Computed values

PET-OMat-S (machine-learned potential) run on CrB-type niobium monoboride finished: volume = 11.6 Å3/atom [observed: volume 11.39 Å³/atom (diffraction)]
LDA run on hexagonal boron nitride finished: volume = 8.7 Å3/atom [observed: volume 9.04 Å³/atom (diffraction)]
vdW-DF2 run on 1T-niobium ditelluride finished: volume = 31.4 Å3/atom [observed: NbTe2 (C2/m): volume 26.20 Å³/atom (diffraction)]
rMS-RPBEl run on ZnHfN₂ [No. 156], under uniaxial strain of +1.5% in the [0001] direction finished: volume = 12.3 Å3/atom
PBEsol run on LiCd₂GaS₄ [No. 121], +1.5% biaxial strain parallel to (001) finished: volume = 22.4 Å3/atom
HSE06 run on MgCN2 [P63/mmc], -3.6% uniaxial strain along [1-100] finished: volume = 10.6 Å3/atom
HSE06 run on LaRu₂SiAs [No. 107] finished: volume = 17.9 Å3/atom
LDA run on tetradymite-type Bi₂Se₂Te, +1.5% biaxial strain parallel to (0001) finished: volume = 29.4 Å3/atom [observed: unstrained Bi2Se2Te (R-3m): volume 29.43 Å³/atom (diffraction)]
r2SCAN run on ordered In₀.₈Al₀.₂P₀.₂As₀.₈ [No. 119] finished: volume = 26.7 Å3/atom
mBEEF run on NaRhF6 [R-3] finished: volume = 13.8 Å3/atom
r2SCAN run on CoGeSi [No. 216] finished: volume = 13.5 Å3/atom
PET-OMAD-S (machine-learned potential) run on SnPtS₂Se₂ [No. 5] finished: volume = 23.2 Å3/atom
rSCAN run on CuAl [No. 221], +1.6% biaxial strain parallel to (001) finished: volume = 12.8 Å3/atom [observed: unstrained CuAl (C2/m): volume 14.03 Å³/atom (diffraction)]
LDA run on InGeSb₂ [No. 166] finished: volume = 25.0 Å3/atom
PBEsol run on FeGa [No. 63] (remark: not the ground state) finished: volume = 12.5 Å3/atom [observed: FeGa (R-3m): volume 13.33 Å³/atom (diffraction)]
GFN1-xTB (tight binding) run on Ge₃C [No. 44] finished: volume = 18.2 Å3/atom
HISS run on Co₂HfSi₂ [No. 139], -2% biaxial strain parallel to (110) finished: volume = 12.4 Å3/atom
Stillinger-Weber (force field) run on Cd3ZnS3Te [Pm], -1% biaxial strain in the (010) plane finished: volume = 25.3 Å3/atom
PBEsol run on Pt₆SnPb₅ [No. 155], -2.25% biaxial strain parallel to (0001) finished: volume = 20.9 Å3/atom
HSE06 run on Cs₂RbTlCl₄ [No. 139], under uniaxial strain of -2% in the [001] direction finished: volume = 39.3 Å3/atom
SevenNet-l3i5 (machine-learned potential) run on HfInS₂ [No. 166] finished: volume = 24.5 Å3/atom
rigid-ion Morse (force field) run on Mg₅ZnO₆ [No. 187], at p = 4 GPa finished: volume = 10.9 Å3/atom
PET-OMat-S (machine-learned potential) run on Zn9AlGa2 [P-1] (remark: doubtful: it relaxed to a cell whose proportions differ from the given one's by over 8%) finished: volume = 16.1 Å3/atom
r2SCAN run on LiTaNb₂O₈ [No. 8] finished: volume = 13.3 Å3/atom
r2SCAN+SOC run on Rb₂PdS₂ [No. 71], under uniaxial strain of +0.5% in the [100] direction finished: volume = 26.6 Å3/atom
HSE06 run on ordered RbCd₀.₅Zn₀.₅Sb [No. 187] finished: volume = 36.3 Å3/atom
vdW-DF-cx run on LiAuAl2S4 [I-4] finished: volume = 20.4 Å3/atom
GFN1-xTB (tight binding) run on ordered Ga₀.₂₅Al₀.₇₅As [No. 215], +1.5% biaxial strain parallel to (001) finished: volume = 22.5 Å3/atom
SevenNet-l3i5 (machine-learned potential) run on VAu3 [I4/mmm] (remark: not the ground state; doubtful: it relaxed to a cell whose proportions differ from the given one's by over 8%) finished: volume = 17.2 Å3/atom
GAM run on Mg3Y3PtSi2 [P-62m] finished: volume = 20.9 Å3/atom
vdW-DF3-opt2 run on PbIn₂S₂Te₂ [No. 160] finished: volume = 27.3 Å3/atom
PBEsol+D3 run on In2Ga2AsP2Sb [P2] finished: volume = 25.3 Å3/atom